Computed values

Ba4Bi2O (space group I4mm) was studied in HSE06, where its volume equals 37.6 Å³/atom.
Within vdW-DF-cx, Ni4Cd3Al (space group I4/mmm) is found to have a volume of 14.0 Å³/atom.
Within MACE-MPA-0 (machine-learned potential), UCoAl4 (space group P-62m) (under uniaxial strain of +1% in the [0001] direction) is found to have a volume of 16.5 Å³/atom. Experiment gives unstrained UCoAl4 (P-62m) a volume of 16.61 Å³/atom (293 K, diffraction).
Au2CdGeS4 (space group Pmn2_1) was studied in PET-OMat-S (machine-learned potential), where its volume equals 25.1 Å³/atom.